monoclinic CuHg2InSe4 [Cm], (010) surface, 6.3 Å film / HSE06 / calculated bandgap: 1.56 eV
monoclinic Cs2PbBr4 [C2/m], (100) surface, 6.2 Å film / HSE06 / calculated bandgap: 3.94 eV
orthorhombic ZrGe3 [Cmcm], (001) surface, 7.6 Å film / r2SCAN / calculated bandgap: 0.00 eV
Fe2GeO5 [Cmcm], (001) surface, 14.2 Å film / HSE12s / calculated bandgap: 2.55 eV
AuHgS [C2/m] / HSE12 / calculated bandgap: 1.80 eV
orthorhombic Ca2Ag2BiSb [Pmc21] / PBEsol0 / calculated bandgap: 0.87 eV
orthorhombic NiBi3 [Pnma] / PBEsol / calculated bandgap: 0.00 eV [experiment: band gap 0 eV (a metal, no gap)]
tetragonal SrLa4Se5 [I4/mmm], (001) surface, 15.1 Å film / HSE06 / calculated bandgap: 0.00 eV
triclinic K2RuOsO2Cl8 [P-1] / rev-vdW-DF2 (remark: doubtful: it relaxed to a cell whose proportions differ from the given one's by over 8%) / calculated bandgap: 0.00 eV
tetragonal silver zinc phosphate [I-4], (100) surface, 7.7 Å film / HSE06 / calculated bandgap: 3.86 eV
monoclinic Rb4IrO4 [C2/m] / HSE06 (remark: doubtful: two programs disagree under PBEsol) / calculated bandgap: 2.25 eV
tetragonal In4GaP4As [I-4m2], (100) surface, 4.1 Å film / HISS+SOC / calculated bandgap: 2.26 eV
hexagonal LiBaBi [P63/mmc], (11-20) surface, 12.4 Å film / revTPSS / calculated bandgap: 0.41 eV
monoclinic Hf2PtAu [P21/m], (010) surface, 8.7 Å film / r2SCAN / calculated bandgap: 0.00 eV
tetragonal Lu2Cu2In [P4/mbm], (100) surface, 3.6 Å film / HSE06 / calculated bandgap: 0.00 eV
Mn4Ir2Co4NiPdGa4 [I-42m] / PBEsol+DMFT / calculated bandgap: 0.00 eV